Compound; Symmetry; System; Functional; Remark; Result; expt.
NaSbTe2; R-3m; +2.4% uniaxial strain along [0001]; CHGNet 0.3.0 (machine-learned potential); -; lowest optical phonon at the zone centre (negative if imaginary) 36.96 cm⁻¹; -
simple cubic elemental bismuth; -; 3 GPa; PBE; -; volume 33.2 Å³/atom; Bi (R-3m) at ambient pressure: volume = 35.38 Å³/atom (diffraction)
Zr2ThO6; C2/m, #12; -; MACE-MPA-0 (machine-learned potential); -; volume 15.2 Å³/atom; -
calcium difluoride (CaF2); P42/mnm, #136; +3.6% (001) biaxial strain; PBE; -; volume 17.2 Å³/atom; unstrained CaF2 (Fm-3m): volume = 13.59 Å³/atom (diffraction)
Hf3CaSr2O9; P4/mmm, #123; -; r2SCAN; -; volume 13.8 Å³/atom; -
Cd7S2Se5; Immm, #71; Immm-type order, 29% pairs of dissimilar atoms; PET-MAD-S 1.6 (machine-learned potential); -; energy relative to the Immm order with 48% unlike pairs -0.613 meV/atom; -
AlGaIn2P4; R3m, #160; -; r2SCAN; -; theoretical band gap 1.25 eV; Al0.25Ga0.25In0.5P (alloy, F-43m): band gap = 2.25 eV (disordered alloy, at direct-indirect crossover composition)
K2BaCo2F8; R-3m; -; PBE+U; -; "lattice constant a 6.162 Å; lattice constant c 21.29 Å"; -
CdSiP2; P3m1; -; r2SCAN+rVV10; -; "density of states within about 0.2 eV of the Fermi level 0.294 states/eV per atom; mean Fermi velocity 3.404 10⁵ m/s"; -
NiCu; P-6m2, #187; keeping the PdNi lattice; PBEsol; doubtful; net moment 0.07 μB/atom; -
alpha-tin(II) oxide; -; P4/nmm starting geometry; LDA; doubtful: it includes the strain energy of another functional's geometry; energy relative to the Cmce (form 1) structure -141.1 meV/atom; -
vanadyl molybdate (VMoO5); -; 2D sheet, uniaxial ΔL/L0 = +1% along the in-plane direction orthogonal to a shortest lattice vector; PBEsol; -; work function 5.47 eV; -